First-principles data

- L10 MnPd [P4/mmm, tetragonal]: DFT-r2SCAN unit-cell parameter a 2.892 Å, cell parameter along the c axis 3.558 Å, theoretical density 9.005 g cm⁻³, mean nearest-neighbour distance 2.710 Å, smallest first-neighbour distance of palladium 2.710 Å, distance from palladium to the furthest atom in its first coordination sphere 2.892 Å [expt.: a = 2.877, c = 3.585 Å (diffraction)]
- TiCo2Al3 [P4/mmm, tetragonal]: DFT-r2SCAN unit-cell parameter a 2.810 Å, cell parameter along the c axis 9.741 Å, theoretical density 5.327 g cm⁻³, mean nearest-neighbour distance 2.509 Å